LDA run on ordered MgS0.25Se0.75 (Pm-3m, #221) finished: volume = 19 Å3/atom
LAK run on AuRhCu2 (P4/mmm) finished: volume = 15 Å3/atom
rVV10 run on Sb2S2Se (R-3m), -0.75% biaxial strain in the (0001) plane finished: volume = 26 Å3/atom
rVV10 run on Hf3S3Se2Te (P3m1) finished: volume = 25 Å3/atom
r²SCAN run on LaIrP (I41md) finished: volume = 21 Å3/atom
r²SCAN run on zinc-blende BP, -2.4% [001] uniaxial strain finished: volume = 11 Å3/atom; vs experiment: unstrained BP (F-43m): volume = 11.77 Å³/atom (diffraction)
HSE run on Ba2N2H (C2/c), +1% biaxial strain in the (001) plane finished: volume = 21 Å3/atom
r²SCAN run on wurtzite CdSe (P63mc), -1.5% uniaxial strain along [11-20] finished: volume = 29 Å3/atom; vs experiment: unstrained CdSe (P63mc): volume = 28.05 Å³/atom (diffraction)
PET-OMat-S (machine-learned potential) run on Ge2 La2 Nb1 Zr1 (Immm, #71) finished: volume = 25 Å3/atom
SG4 run on Ag1 O2 Sr1 (Cmmm, #65) finished: volume = 15 Å3/atom
GGA-PBEsol run on ordered MgTe0.75Se0.25 (Amm2, #38) finished: volume = 33 Å3/atom
GGA-PBEsol run on Ga1 Hf2 Sb3 (P-4m2, #115) finished: volume = 22 Å3/atom
LDA run on ordered Zn0.2Hg0.8S0.2Se0.8 (Imm2, #44) finished: volume = 26 Å3/atom
HSEsol run on Nb1 Pt3 Ru6 Ta2 (C2/m, #12), under an applied pressure of 6 GPa finished: volume = 14 Å3/atom
GGA-PBEsol run on Ag2 Ba2 Cd2 S5 (C2/m, #12) finished: volume = 23 Å3/atom
GGA-PBEsol run on ordered Cd0.2Zn0.8Se0.8Te0.2 (R3m, #160) finished: volume = 24 Å3/atom
OFR2 run on Rh1 Ta3 (Pm-3n, #223) finished: volume = 17 Å3/atom
r²SCAN0 run on ordered Ga0.75Al0.25P0.25As0.75 (R3m, #160) finished: volume = 22 Å3/atom
r²SCAN run on Cu2 In1 Rh1 (P4/mmm, #123) finished: volume = 14 Å3/atom
PET-MAD-S 1.6 (machine-learned potential) run on Cu2 Ge1 Hg1 Se1 Te3 (Cm, #8) finished: volume = 27 Å3/atom
LDA run on TiN (P63/mmc), started as wurtzite finished: volume = 11 Å3/atom; vs experiment: TiN (Fm-3m): volume = 9.49 Å³/atom (diffraction)
r²SCAN run on Mo2 Nb1 V1 (Fm-3m, #225) finished: volume = 16 Å3/atom
GGA-PBEsol run on Ga3 Hf1 O3 Zr5 (Cm, #8) finished: volume = 15 Å3/atom
r²SCAN+D3(BJ) run on Hf1 Mo1 S4 (R3m, #160) finished: volume = 20 Å3/atom